Simulation summary

- B2 CaTe: PBE0 volume per atom 30.1 Å3/atom [experimental value: CaTe (Fm-3m): volume = 31.93 Å³/atom (diffraction)]
- Cr3Pt5 [Cmmm]: r²SCAN volume per atom 14.6 Å3/atom
- ordered GaSb₀.₇₅As₀.₂₅ [I4̄2m]: r2SCAN+rVV10 volume per atom 26.9 Å3/atom
- MgAl2SiN4 [Pmn21]: rev-vdW-DF2 volume per atom 10.7 Å3/atom
- BiScTe3 [R3m]: r2SCAN+rVV10 volume per atom 32.3 Å3/atom
- Al₄CdSSb₄ [R3m]: HSE volume per atom 28.6 Å3/atom
- β-BaCu₂S₂: r²SCAN volume per atom 19.1 Å3/atom [experimental value: BaCu2S2 (Pnma): volume = 19.51 Å³/atom (diffraction)]
- LiLa₃Se₄ (lithium lanthanum selenide) [Cmmm]: r2SCAN+rVV10 volume per atom 27.1 Å3/atom
- BaTe₂ (barium telluride) [I4/mcm]: HSE volume per atom 39.1 Å3/atom
- Co3B [I-4]: r²SCAN volume per atom 9.2 Å3/atom [experimental value: Co3B (Pnma): volume = 9.54 Å³/atom (diffraction)]
- CuAu3 [Pm-3m]: r²SCAN volume per atom 16.1 Å3/atom [experimental value: volume = 17.07 Å³/atom (diffraction)]
- AsInSeZn [R3m]: r²SCAN volume per atom 25.8 Å3/atom
- Ac₃PbC (actinium lead carbide) [Pm3̄m]: r2SCAN+rVV10 volume per atom 32.4 Å3/atom
- Ba₂FeO₄ (barium iron oxide) [P2₁/c]: r²SCAN volume per atom 16.9 Å3/atom
- HfO₆Si₂ [C2/c]: GGA-PBEsol volume per atom 12.7 Å3/atom
- ordered CdSe₀.₅S₀.₅ [I4̄2d]: r2SCAN+rVV10 volume per atom 26.6 Å3/atom